Calculated properties

crystal; symmetry; system; experimental value; theory; result
Ca2Tl3InN; R3m, No. 160; -; -; r2SCAN; "density 7.79 g/cm³; energy above competing phases 62 meV/atom; cohesive energy 2.96 eV/atom; states at Fermi level 0.33 per eV per atom"
RbTl3Sr8BiNb11O40; Pm, No. 6; -; -; r2SCANh; volume 14.6 Å³/atom
scheelite-type AgReO4(2 1 1) slab; -; -; -; r2SCAN+rVV10; surface energy 0.52 J/m2
Cs2HgSnSe4; P2/c, No. 13; -; -; r2SCAN+rVV10; calculated band gap 1.96 eV
Rh2Se; Fm-3m; -; -; r2SCAN; magnetic moment 0.00 μB/atom
γ-GaSe; R3m; -; GaSe (P63/mmc): volume = 24.24 Å³/atom (diffraction); r2SCAN+rVV10; volume 24.6 Å³/atom
CaFe2O4-type NaCrTiO4; -; -; -; r2SCAN; magnetic moment 0.00 μB/atom
AgMgSeI; Pca21; -; -; r2SCAN+rVV10; formation energy -0.83 eV/atom
Cs2NaBiO3; P2_13, No. 198; -; -; HSE06; calculated band gap 3.83 eV
Fe2PdAu; P4mm, No. 99; -; -; r2SCAN; formation energy -0.05 eV/atom
Na3O(OH); Pnma, No. 62; (0 0 1) facet; -; r2SCAN; surface energy 0.46 J/m2
Sr3MoO6; P21/c; -; -; r2SCAN; volume 14.7 Å³/atom
CsIn2SbSe2; P-4m2, No. 115; -; -; r2SCAN+rVV10; volume 33.7 Å³/atom
RbNaTa2O6; P4/mmm, No. 123; -; -; an optimally tuned hybrid (PBE-based, with a spin-orbit correction); calculated excess of the least direct gap over the band gap, by the optimally tuned hybrid 0.31 eV
ZrRhSb; Pnma; -; -; r2SCAN; bulk modulus 153 GPa
Mn2Rh3Bi; P-3m1, No. 164; -; -; r2SCAN; "largest atomic moment 4.07 μB; magnetisation 1.24 T; size of the spin polarisation at Fermi level 86 %; lead of parallel spins over the best other order 75 meV per magnetic atom"